compound & symmetry & case & lab value & method & remark & result \\
\hline
zinc-blende GaP & F-43m & - & Knoop hardness = 945 kgf/mm² (sphalerite, 25 g load), longitudinal speed of sound = 6.33 km/s, transverse speed of sound = 3.75 km/s, Debye temperature = 445 K (zincblende) & PET-OMat-S (machine-learned potential) & - & Vickers hardness (empirical estimate) 7.513 GPa; longitudinal speed of sound in a polycrystal 5.941 km/s; transverse speed of sound in a polycrystal 3.524 km/s; elastic Debye temperature 422.1 K \\
Zr3HfO8 & P4/mmm & under 3 GPa & - & DFT-LDA & - & volume 10.4 Å³ per atom \\
CaMg2Sb2 & P-3m1 & - & - & GGA-PBE & - & formation energy -0.72 eV per atom \\
tetragonal ZrAl3 & - & under 7.5 GPa & ZrAl3 (tetragonal, I4/mmm) at ambient pressure: band gap = 0 eV (a metal, no gap) & WC & - & calculated band gap 0.00 eV \\
zinc-blende ZnS & F-43m & - & formation enthalpy = -206 kJ/mol (298 K, thermochemical tables) & r2SCAN+D4 & - & formation energy -1.04 eV per atom \\
Ag3Sn & Fm-3m & - & - & PW91 & - & density of states within about 0.2 eV of the Fermi level 0.230 states/eV per atom; mean Fermi velocity 11.19 10⁵ m/s \\
PtCd2 & Fm-3m & lattice fixed to that of PtGa2 & - & GGA-PBE & - & bulk modulus 223 GPa \\
SnSiO4 & Cmmm & +1.5% equibiaxial strain in (001), other strain components zero & - & rev-vdW-DF2 & - & calculated band gap 1.29 eV \\
LaRu2Ge2 & I4/mmm & +2% equibiaxial strain in (110), other strain components zero & - & MACE-MPA-0 (machine-learned potential) & - & energy relative to the unstrained cell 12.46 meV/atom; mean in-plane stress, positive in tension 4.970 GPa \\
In2GaSe4 & - & atomically thin sheet, +1.5% equibiaxial in-plane strain & - & SevenNet-l3i5 (machine-learned potential) & - & energy relative to the unstrained cell 2.366 meV/atom; mean in-plane stress, positive in tension 1.158 N/m \\
InBPAs & Pmm2 & - & - & GGA-PBEsol & without LO-TO splitting & highest zone-center phonon frequency 602 cm⁻¹ \\
Cs2SnCl3I3 & R3m & - & - & GGA-PBE & - & hole mass (harmonic mean over directions) 0.771 m_e \\
double perovskite Ba2CoMoO6 & - & under 10 GPa & Ba2CoMoO6 (Fm-3m) at ambient pressure: volume = 13.22 Å³/atom (diffraction) & SevenNet-l3i5 (machine-learned potential) & - & volume 12.8 Å³ per atom \\
Fe5Ni3 & C222 & +2% isotropic strain within the (001) plane & - & SevenNet-0 (machine-learned potential) & - & energy relative to the unstrained cell 6.567 meV/atom; mean in-plane stress, positive in tension 4.540 GPa \\
c-Si & - & - & volume = 20.02 Å³/atom (diffraction) & modified Tersoff (force field) & - & volume 20.0 Å³ per atom \\
MoSi2-type Hf2Cu & I4/mmm & +1.6% biaxial strain in the (001) plane, other dimensions held & - & SevenNet-l3i5 (machine-learned potential) & without LO-TO splitting & highest zone-center phonon frequency 145 cm⁻¹ \\
AlNbN2Br2 & Pm & -0.5% isotropic strain within the (100) plane & - & PBE+D3(BJ) & - & energy relative to the unstrained cell 0.991 meV/atom; mean in-plane stress, positive in tension -1.598 GPa \\
TiCo2Hg & Fm-3m & - & - & r²SCAN & - & volume 13.6 Å³ per atom \\
zinc-blende AlAs & F-43m & +0.5% biaxial strain in the (001) plane & unstrained AlAs (F-43m): density = 3.73 g/cm³ (300 K) & GGA-PBE & - & density 3.575 g/cm³; mean distance to the nearest neighbour 2.487 Å; shortest distance from As to its first shell of neighbours 2.487 Å; longest distance from As to its first shell of neighbours 2.487 Å; strain normal to the (001) plane -0.475 % \\
MnCoIr & Imma & - & - & GGA-PBEsol & not the ground state & volume 13.4 Å³ per atom \\
Ni2SiO4 & Fd-3m & +2.4% biaxial strain in the (111) plane, other dimensions held & - & GGA-PBEsol & doubtful & energy relative to the unstrained cell 14.98 meV/atom \\
α-Si3N4 & P31c & -2.4% biaxial strain in the (0001) plane & - & GGA-PBEsol & - & strain normal to the (0001) plane 1.508 % \\
MnCoFe2 & C2/m & - & - & GGA-PBEsol & doubtful & shortest distance from Co to its first shell of neighbours 2.430 Å; longest distance from Co to its first shell of neighbours 2.449 Å \\
NbV & Cmmm & -2.4% isotropic strain within the (010) plane & - & GGA-PBEsol & - & density of states within about 0.2 eV of the Fermi level 1.399 states/eV per atom; mean Fermi velocity 4.450 10⁵ m/s; mean in-plane stress, positive in tension -5.904 GPa \\